Calculated properties

With PBE0, we obtain for BaFeSeO₆ (C2) (two-up, two-down spin sequence) a largest local magnetic moment (spin contribution) of 1.884 Bohr magnetons and an energy relative to the FM-initialized state of 6.740 meV per Fe atom.
With LDA, we obtain for AgYS2 (R3m) a strong-absorption edge at α = 10 × 10⁴ cm⁻¹ of 2.402 eV, an optical reflectivity at a wavelength of 589 nm of 30.43 %, an index of refraction at 589 nm of 3.460, a 589 nm extinction coefficient of 0.049, an index of refraction at 193 nm of 1.669 and a 193 nm extinction coefficient of 1.840.
With PBEsol, we obtain for MgRh₄ZnGa₂ (P4/mmm) (ordered P4/mmm structure with 33% unlike-atom pairs) an atomic volume of 13.5 Å³/atom.
With r2SCAN, we obtain for InScTl₂Se₄ (P2/m) a formation energy from the elements of -1.04 eV/atom.
With r2SCAN, we obtain for La4Ti3O12 (R-3) an atomic volume of 12.3 Å³/atom. As measured, it has a volume of 12.33 Å³/atom (diffraction).
With PBEsol, we obtain for Cd3PbSeTe3 (P3m1) a ρ of 5.950 g/cm³, a mean nearest-neighbor separation of 2.791 angstrom, an a of 4.519 angstrom, a c-axis lattice parameter of 15.88 angstrom and a ⟨dNN⟩ (Pb site, 4-fold coordination) of 3.113 angstrom.
With PBEsol, we obtain for HfZr₂PtAu₂Al₃ (Amm2) a mean density of states in a window of roughly ±0.2 eV centred on EF of 0.374 states/eV per atom.
Calculations on MgCd5Se6 (C222) with PBEsol yield a directional harmonic mean hole mass ⟨1/mh*⟩⁻¹ of 0.205 m_0.